Simulation summary

At the r2SCAN meta-GGA level, lanthanum tantalate (LaTaO₄) (#15) (remark: without LO-TO splitting) shows a highest phonon wavenumber at q = 0 (without LO–TO splitting) of 797 1/cm. As measured, LaTaO4 (P21/c) has a highest zone-centre phonon of 832 cm⁻¹ (polycrystal, 97.5% dense, infrared reflectivity fit).
According to r2SCAN meta-GGA, Li₂Nd₂Si₃ (#63) has a rigidity modulus of 55 GPa and an E-modulus of 130 GPa.
At the r2SCAN meta-GGA level, Pd₃Te₂Se₆ (#148) shows a volumetric mass density of 6.75 g/cm^3, an E_compound − E_competing phases of 64 meV atom⁻¹, a cohesion energy of 3.12 eV per atom and a N(EF) of 0.57 per eV per atom.
At the HSE06 hybrid DFT level, CdSc2S4 (Fd-3m) shows a calculated Eg (direct) of 1.96 eV and a bandgap calculated with spin–orbit coupling (SOC) of 1.93 eV. In experiments on CdSc2S4 (Fd-3m), the band gap is 2.3 eV (spinel) and the optical gap is 2.3 eV (spinel, optical absorption).
According to r2SCAN+rVV10, AuAlF₈ (#12) has a volumetric mass density of 4.71 g/cm^3, an E_compound − E_competing phases of 19 meV atom⁻¹ and a cohesion energy of 3.59 eV per atom.
According to r2SCAN meta-GGA, Rb2BaSiO4 (P213) has an E_compound − E_competing phases of -7 meV atom⁻¹.
According to r2SCAN+rVV10, the point defect V_{Ag}⁰ in TlAgSe₂ (#33) has a change in total cell magnetization due to one vacancy of 0.00 μ_B.
At the r2SCAN+rVV10 with independent particles and HSE06's gap level, Se₁₆O₃₁ (#1) (gap: HSE06, wavelength: 589, thickness: 500) shows an α at λ = 589 nm of 8.39 per μm, a maximum theoretical power conversion efficiency (PCE) of a solar absorber layer 500 nm thick of 23.7 % and an independent-particle electronic dielectric constant of 4.55.
At the r2SCAN meta-GGA level, the (100) surface of spinel CuZr₂S₄ shows a surface energy per unit area of 0.65 J/m².
At the r2SCAN+rVV10 level, the (100) surface of GeNbVTe₄ (#4) shows an ionization potential of 4.63 eV.
According to r2SCAN meta-GGA, TiTaReAu (#129) has a formation energy from the elements of -0.48 eV per atom.
According to r2SCAN+rVV10, Hf3Zn3N (Fd-3m) has a volumetric mass density of 11.76 g/cm^3, an E_compound − E_competing phases of -34 meV atom⁻¹, a cohesion energy of 5.10 eV per atom and a N(EF) of 0.45 per eV per atom.
According to DFT-LDA, HoErOsB₆ (#55) has a rigidity modulus of 218 GPa and an E-modulus of 502 GPa.
At the r2SCAN+rVV10 level, K2Sc6Te9 (P63/mcm) shows a volumetric mass density of 4.70 g/cm^3, an E_compound − E_competing phases of 24 meV atom⁻¹, a cohesion energy of 4.36 eV per atom and a N(EF) of 0.40 per eV per atom.
According to r2SCAN meta-GGA, CaZr₄O₄ (#10) has a volumetric mass density of 5.23 g/cm^3, an E_compound − E_competing phases of 175 meV atom⁻¹, a cohesion energy of 6.52 eV per atom and a N(EF) of 0.28 per eV per atom.
According to r2SCAN meta-GGA, Nb3Te4 (P63/m) has a V/N of 26.5 Å³/atom. When it is measured, the volume is 25.69 Å³/atom (diffraction).